Simulation summary

InCu2Au2 (C2/m, No. 12) was studied in r²SCAN+SOC, where its enthalpy of formation equals -0.08 eV atom⁻¹.

Within DFT-r2SCAN, HfSn2GeN4 (Cm, No. 8) is found to have a softest optical mode frequency at q = 0 (negative if unstable) of 86.47 cm^-1, an average high-frequency dielectric constant of 8.598 and an orientationally averaged refractive index in the long-wavelength limit of 2.932.

Within DFT-PBEsol, Zn6ScY (P4/mmm, No. 123) is found to have a bulk elastic modulus of 86 GPa.

Within r²SCAN+SOC, SnTaSe2 (P-6m2, No. 187) (ε = -2.25% along [1-100], all other strain components zero) is found to have a DOS near EF (about ±0.2 eV) of 0.374 states/eV per atom and an avg. Fermi velocity vF of 5.391 10⁵ m/s.

RuCaBa2O6 (I4/m, No. 87) was studied in DFT-HSE06 (remark: not the ground state; doubtful), where its calculated electronic band gap equals 0.54 eV.

Within DFT-PBEsol, LiAg2Ga3O6 (C2/m) is found to have a softest optical mode frequency at q = 0 (negative if unstable) of 89.21 cm^-1.

NbW2B6 (R-3m) was studied in DFT-r2SCAN, where its cell volume per atom equals 8.9 Å^3/atom.

Within DFT-PBEsol, CoIrRuNb (Pmmm, No. 47) (under biaxial strain of +0.8% in the (001) plane) is found to have a DOS near EF (about ±0.2 eV) of 0.831 states/eV per atom, an avg. Fermi velocity vF of 4.152 10⁵ m/s, a total energy per atom referenced to zero strain of 2.461 meV per atom and a direction-averaged in-plane stress σip (positive for tension) of 3.543 GPa.

BiIn4Sb2Se (I-42m, No. 121) was studied in BEEF-vdW, where its DOS near EF (about ±0.2 eV) equals 0.278 states/eV per atom.

Within PET-MAD-S 1.6 (machine-learned potential), ZnCd4S4Se (R3m, No. 160) is found to have a softest optical mode frequency at q = 0 (negative if unstable) of 27.50 cm^-1, an average κL at room temperature of 8.388 W m-1 K-1, an in-plane (⊥ c) lattice thermal conductivity at room temperature of 8.977 W m-1 K-1 and an average κL at room temperature (isotopically pure) of 8.703 W m-1 K-1.

Within DFT-r2SCAN, elpasolite AlK2NaF6 is found to have a ρ of 3.044 g cm⁻³, a mean NN distance of 2.065 Å, a lattice parameter a of 8.084 Å and an average of the 3 shortest interatomic distances from the K site of 2.866 Å. In experiments on it, the density is 3.002 g/cm³ (elpasolite, calculated from X-ray cell) and a = 8.116 Å (diffraction).

germania (GeO2) (C2/m, No. 12) was studied in vdW-DF3-opt1, where its cell volume per atom equals 9.9 Å^3/atom. Experiment gives GeO2 (P42/mnm) a volume of 9.26 Å³/atom (diffraction).